Simulation summary

When Si2TeS [P21] (temperature: 300) is calculated with r2SCAN+rVV10, the c-axis lattice thermal conductivity at 300 K from the Boltzmann transport equation with r2SCAN is 1.62 W/mK. We ran DFT (r2SCAN) on cubic trizirconium tetranitride [Fd-3m, no. 227] (temperature: 300) and found that its c-axis lattice thermal conductivity at 300 K from the Boltzmann transport equation with r2SCAN is 9.09 W/mK. When ScSiTe3 [R-3] (temperature: 300) is calculated with r2SCAN+rVV10, the c-axis lattice thermal conductivity at 300 K from the Boltzmann transport equation with r2SCAN is 1.18 W/mK. We ran DFT (r2SCAN) on orthorhombic Tm2SnS5 [Imm2, no. 44] (temperature: 300) and found that its c-axis lattice thermal conductivity at 300 K from the Boltzmann transport equation with r2SCAN is 3.96 W/mK. Experimentally, PtS2 (P-3m1) has a thermal conductivity of 85.6 W/(m K) (film, 4 nm, in the basal plane, 295 K, optothermal Raman). We ran DFT (r2SCAN) on cubic platinum disulphide [Fd-3m, no. 227] (temperature: 300) and found that its c-axis lattice thermal conductivity at 300 K from the Boltzmann transport equation with r2SCAN is 41.52 W/mK and its lattice thermal conductivity enhancement on isotopic purification at 300 K (r2SCAN) is 2.0 %. When tetragonal BaNiC2 [P4_1, no. 76] (temperature: 300) is calculated with r2SCAN+rVV10, the c-axis lattice thermal conductivity at 300 K from the Boltzmann transport equation with r2SCAN is 3.51 W/mK. We ran r2SCAN+rVV10 on tetragonal ZnBeSe2 [I-42d, no. 122] (temperature: 300) and found that its c-axis lattice thermal conductivity at 300 K from the Boltzmann transport equation with r2SCAN is 18.22 W/mK. We ran DFT (r2SCAN) on rhombohedral ZnPd3O7 [R-3, no. 148] (temperature: 300) and found that its c-axis lattice thermal conductivity at 300 K from the Boltzmann transport equation with r2SCAN is 7.98 W/mK.